Calculated properties

formula & symmetry & method & atomic volume [Å³/atom] & experiment \\
\hline
Sr$_{2}$Ca$_{2}$As$_{2}$O & I4/mmm & r2SCAN+rVV10 & 24.3 & - \\
Sr$_{2}$Cu$_{2}$VF$_{12}$ & P$\bar{1}$ & r2SCAN+U & 12.6 & - \\
K$_{5}$AgI$_{4}$ & I4/m & r²SCAN & 44.2 & - \\
BaNiIr$_{2}$ & R3m & r²SCAN & 22.6 & - \\
SrScSi4N7 & P63mc & r²SCAN & 11.1 & - \\
zinc-blende GeSi & - & r²SCAN & 21.3 & - \\
BiCu3Ni4O12 & Im-3 & r²SCAN & 9.3 & - \\
LaPS & Pnma & r²SCAN & 23.4 & - \\
Ti$_{4}$NbIn$_{3}$ & Cmmm & r²SCAN & 18.4 & - \\
calcium hydroxychloride & P6$_{3}$mc & r2SCAN+rVV10 & 15.6 & - \\
clinopyroxene magnesium metagermanate & - & r²SCAN & 10.9 & volume = 10.88 Å³/atom (293 K, diffraction) \\
Al$_{4}$C$_{2}$SeS & Pc & r²SCAN & 15.9 & - \\
V$_{3}$B$_{4}$ & Immm & r²SCAN & 8.4 & volume = 8.62 Å³/atom (295 K, diffraction) \\
CuBeGaSe$_{3}$ & Cc & r2SCAN+rVV10 & 19.9 & - \\
ZnGaON & Pmc2$_{1}$ & r²SCAN & 11.7 & - \\
KLiBeF4 & P63 & r²SCAN & 13.4 & - \\
copper metavanadate & P$\bar{1}$ & r2SCAN+U & 12.3 & - \\
Co$_{2}$(AsO$_{4}$)Cl & P4/nmm & r²SCAN & 12.5 & Co2(AsO4)Cl (P21/m): volume = 13.98 Å³/atom (diffraction) \\
C6H5N3 & P21/c & r²SCAN & 11.3 & - \\
tetragonal silicon disulfide & I$\bar{4}$2d & r²SCAN & 22.3 & volume = 21.34 Å³/atom (diffraction) \\
YPtCu & Cmcm & r²SCAN & 18.6 & - \\
antifluorite sodium oxide & - & r2SCANh & 13.7 & volume = 14.25 Å³/atom (diffraction) \\
ZrWO$_{4}$ & I4$_{1}$/amd & r²SCAN & 10.5 & - \\
L12 Mn$_{3}$Ge & Pm$\bar{3}$m & r²SCAN & 13.8 & - \\
ScGa$_{7}$N$_{8}$ & Cm & r²SCAN & 11.7 & - \\
Hf$_{5}$AgBi$_{3}$ & P6$_{3}$/mcm & r²SCAN & 21.8 & - \\
hexagonal yttrium disilicide & - & r²SCAN & 19.1 & volume = 17.71 Å³/atom (diffraction) \\
NaCl-type thulium nitride & - & r²SCAN & 13.7 & volume = 13.90 Å³/atom (diffraction) \\
Ca$_{2}$V$_{3}$O$_{8}$ & C2/m & HSE & 12.0 & - \\
AuAl & Pnma & r²SCAN & 17.3 & - \\
calcium stannate & R$\bar{3}$ & r²SCAN & 13.4 & volume = 13.29 Å³/atom (diffraction) \\
Rb$_{2}$AgAs & Cmcm & r²SCAN & 33.1 & - \\